DFT results

Crystal	Space group	Case	Functional	Average volume per atom [A^3/atom]	experiment
Hf2TiO6	Immm, no. 71	-	DFT (PBEsol)	10.1	-
AuAsO2	P4mm, no. 99	-	DFT (PBE)	14.4	-
Se5Te	C2, no. 5	(010)-plane biaxial strain: -1.5%	PBE+D3(BJ)	25.2	-
MgZn3O4	Pc, no. 7	-	rigid-ion Morse (force field)	11.7	-
HfZr3N4	P4/mmm, no. 123	(001)-plane biaxial strain: +2.4%	DFT (PBE)	12.5	-
GeBi2SeTe3	Imm2, no. 44	at 3 gigapascals	DFT (PBEsol)	29.3	-
Cs2AgCrCl6	P-3m1	+1% uniaxial strain along [11-20]	PET-OMat-S (machine-learned potential)	31.5	-
MoZrN2	P-6m2, no. 187	-	DFT (PBEsol)	10.8	-
Mg2SO4	P2/c	-	DFT (PBE)	16.1	-
LiHgP	F-43m, no. 216	(111)-plane biaxial strain: +1%	PBE+D3(BJ)	18.9	-
Mg2GeO4 (magnesium orthogermanate)	P-3m1, no. 164	-0.8% axial strain in the [11-20] direction	r2SCAN meta-GGA	10.9	unstrained Mg2GeO4 (Fd-3m): volume = 10.01 Å³/atom (diffraction)
TiWO5	Amm2, no. 38	-	DFT (PBEsol)	12.9	-